At the r2SCAN+U level, TiCs2Cl4 (C2/c) shows a volume of 33.0 Å³/atom.
At the r2SCAN level, BaSiP2 (C2/c) shows a volume of 24.8 Å³/atom.
At the HSEsol level, Mg8Ag15TlGe8Se32 (P2) shows a volume of 25.4 Å³/atom.
At the r2SCAN level, CdLi6Ge3Te2Se4S4 (P1) shows a volume of 23.9 Å³/atom.
At the r2SCAN+rVV10 level, Ga2PdCs (R-3m) shows a volume of 27.5 Å³/atom.
According to r2SCAN, Na2MgPd2 (I4/mmm) has a volume of 20.2 Å³/atom.
According to r2SCAN+U, Pb6Cu6Nb9O (Immm) has a volume of 19.4 Å³/atom.
In the lab, ZnC2O4·2H2O (C2/c) shows a volume of 9.58 Å³/atom (293 K, diffraction). At the r2SCAN+rVV10 level, α-ZnC2O4·2H2O shows a volume of 8.9 Å³/atom.
According to r2SCAN, TaScPbBaO6 (R3m) has a volume of 13.8 Å³/atom.
According to r2SCAN, Hf3ScN4Te2 (P-3m1) has a volume of 16.6 Å³/atom.
At the r2SCAN level, Zr5In7Ga5Sn3 (F222) shows a volume of 20.6 Å³/atom.
According to r2SCAN, Mo3VSn3SbO16 (P21/m) has a volume of 17.2 Å³/atom.
According to HSEsol, SnHg4Mg11Te16 (C222) (nonmagnetic calculation) has a volume of 33.9 Å³/atom.
According to r2SCAN, Cu3NiW2Hf3 (I4mm) has a volume of 15.5 Å³/atom.
Experimentally, Cu2As (P4/nmm) has a volume of 14.21 Å³/atom (diffraction). At the r2SCAN level, Cu2As (P4/nmm) shows a volume of 13.9 Å³/atom.
According to r2SCAN+rVV10, VAl23Te14S22 (P1) has a volume of 25.9 Å³/atom.
At the r2SCAN+rVV10 level, Sc2Se3 (R-3m) shows a volume of 24.1 Å³/atom.
According to r2SCAN+rVV10, AgNaGeSeS2 (Cc) has a volume of 22.8 Å³/atom.
According to r2SCAN, Mg2Pt2SnO10H4 (R-3) has a volume of 14.2 Å³/atom.
At the r2SCAN level, LaNi2Ir3 (Amm2) shows a volume of 16.2 Å³/atom.
At the r2SCAN level, Ta3Ti9KC8O6 (P31m) shows a volume of 12.6 Å³/atom.
According to r2SCAN, Li2B3C3 (P63/mcm) has a volume of 8.5 Å³/atom.
At the r2SCAN level, PaLiO3 (R-3c) shows a volume of 13.2 Å³/atom.
According to r2SCAN, Al17ZnPt9 (I-4m2) has a volume of 17.1 Å³/atom.